Calculated properties

Q: What does HSE06 give for Sr2LaTa3O11 (space group Immm)?
A: The theoretical direct gap E<sub>g</sub>^dir is 4.72 eV, the theoretical band gap including spin-orbit coupling is 4.55 eV, the ρ is 7.04 g/cc and the E<sub>hull</sub> (compound itself excluded from the hull) is 19 meV per atom.

Q: What does the study of a defect (r2SCAN, against HSE06's band edges, with one trapped carrier's self-interaction removed) give for the Tl<sub>Mg</sub> defect in ordered Mg<sub>0.5</sub>Zn<sub>0.5</sub>SiAs<sub>2</sub> (space group #82)?
A: The formation energy of the defect with the Fermi level at mid-gap, under growth conditions that favour it is 0.50 eV and the defect formation energy E<sub>f</sub> (most stable site, E<sub>F</sub> at mid-gap, growth conditions favoring the defect) is 0.50 eV.

Task: estimate the r2SCAN result for the MnP-type RhGe(011) surface.
Answer: E<sub>vac</sub> − E<sub>F</sub> 4.57 eV

Task: estimate the r2SCAN+rVV10 result for the Zn<sub>3</sub>Sb<sub>2</sub>(001) surface (space group #12).
Answer: IP 4.27 eV

Q: What does r2SCAN give for BaSr<sub>4</sub>Au<sub>2</sub>O<sub>8</sub> (space group #139)?
A: The ρ is 7.16 g/cc, the E<sub>hull</sub> (compound itself excluded from the hull) is -7 meV per atom and the cohesive energy per atom is 4.75 eV atom⁻¹.

Task: estimate the r2SCAN result for sulvanite Cu<sub>3</sub>NbTe<sub>4</sub> (space group #215).
Answer: ρ 6.22 g/cc, E<sub>hull</sub> (compound itself excluded from the hull) -101 meV per atom and cohesive energy per atom 3.76 eV atom⁻¹

Q: What does DD-r2SCANH with spin-orbit coupling give for LaHSiO<sub>3</sub> (space group #190)?
A: The smallest vertical gap relative to the band gap E<sub>g</sub>, both from DD-r2SCANH is 0.07 eV.

Q: What does r2SCANh give for Y<sub>7</sub>ScTa<sub>24</sub>N<sub>48</sub> (space group #8)?
A: The theoretical band gap including spin-orbit coupling is 1.35 eV, the ρ is 10.49 g/cc and the E<sub>hull</sub> (compound itself excluded from the hull) is 65 meV per atom.

Task: estimate the r2SCAN+rVV10 result for FeAsTe (space group #14).
Answer: equilibrium crystal shape (ECS) elongation 1.025, Wulff shape flatness 1.18, proportion of the equilibrium particle surface occupied by the dominant facet type 27 %, area-averaged γ of the equilibrium crystal shape (ECS) 1.30 J m⁻², formation energy of a 5 nm nanoparticle 0.033 eV atom⁻¹ and sphericity of the equilibrium crystal shape 0.91

Task: estimate the r2SCAN result for CsAg (space group Pm-3m).
Answer: total magnetic moment per atom 0.00 μB per atom

Q: What does r2SCAN give for the Ti<sub>3</sub>Pb(10-10) surface (space group #194)?
A: The E<sub>vac</sub> − E<sub>F</sub> is 4.30 eV.

Q: What does r2SCAN give for monoclinic K<sub>2</sub>SnBr<sub>6</sub>?
A: The total magnetic moment per atom is 0.00 μB per atom.

Q: What does r2SCAN give for the HfTaRe(001) surface (space group #129)?
A: The E<sub>vac</sub> − E<sub>F</sub> is 3.94 eV.

Task: estimate the HSE06 result for Ca3Ga2N4 (space group C2/c).
Answer: V/N 13.7 Å^3/atom

Task: estimate the r2SCAN+rVV10 result for Co<sub>2</sub>ZnGe (space group #225).
Answer: ΔH<sub>f</sub> -0.06 eV atom⁻¹

Q: What does r2SCAN give for Y<sub>2</sub>MgGe<sub>2</sub> (space group #65)?
A: The V/N is 23.3 Å^3/atom.

Q: What does r2SCAN give for V5Al2 (space group C2/m)?
A: The ΔH<sub>f</sub> is -0.20 eV atom⁻¹.

Task: estimate the r2SCAN result for CuHg<sub>2</sub>AlTe<sub>4</sub> (space group #121).
Answer: ΔH<sub>f</sub> -0.30 eV atom⁻¹

Task: estimate the RPBE result for the ZrGa<sub>2</sub>(010) surface (space group #65).
Answer: N adsorption energy (RPBE) -0.48 eV

Task: estimate the r2SCAN result for the Ta<sub>4</sub>Nb<sub>4</sub>Ru(20-3) surface (space group #12).
Answer: surface energy per unit area 2.76 J m⁻²

Task: estimate the PBEsol result for ThSi<sub>2</sub> (space group #141).
Answer: total magnetic moment per atom 0.00 μB per atom

Task: estimate the RPBE result for the (10-10) surface of Ti2GaN (space group P63/mmc).
Answer: ΔE_CO* (RPBE) -1.01 eV

Q: What does r2SCAN give for the Zr<sub>5</sub>Sb<sub>3</sub>O(10-12) surface (space group #193)?
A: The E<sub>vac</sub> − E<sub>F</sub> is 3.63 eV.

Q: What does r2SCAN give for CuAl<sub>5</sub> (space group #123)?
A: The ΔH<sub>f</sub> is -0.06 eV atom⁻¹.

Task: estimate the r2SCAN result for the MgAg<sub>6</sub>Al<sub>3</sub>(010) surface (space group #11).
Answer: E<sub>vac</sub> − E<sub>F</sub> 4.38 eV

Task: estimate the G0W0 from r2SCAN result for Al<sub>2</sub>SiTe (space group #122) (start: r²SCAN).
Answer: lowest direct r2SCAN+G0W0 bandgap 1.84 eV and r2SCAN-based G0W0 direct–fundamental gap difference 0.00 eV

Task: estimate the HSE06 result for LiTa<sub>3</sub>O<sub>8</sub> (space group #65).
Answer: total magnetic moment per atom 0.00 μB per atom

Q: What does r2SCAN give for the Ca<sub>2</sub>In(112) surface (space group #62)?
A: The E<sub>vac</sub> − E<sub>F</sub> is 3.05 eV.

Task: estimate the r2SCAN result for HfSn (space group #198).
Answer: V/N 22.5 Å^3/atom
In experiments on HfSn (P213), the volume is 21.88 Å³/atom (diffraction).

Q: What does r2SCAN+rVV10 give for Ca2Ti2O5Br2 (space group I4/mmm)?
A: The V/N is 16.7 Å^3/atom.

Task: estimate the r2SCAN result for the BaAg(101) surface (space group #62).
Answer: surface energy per unit area 0.45 J m⁻²

Q: What does r2SCAN give for RuSi<sub>15</sub>N<sub>32</sub> (space group #148)?
A: The bulk modulus is 345 GPa.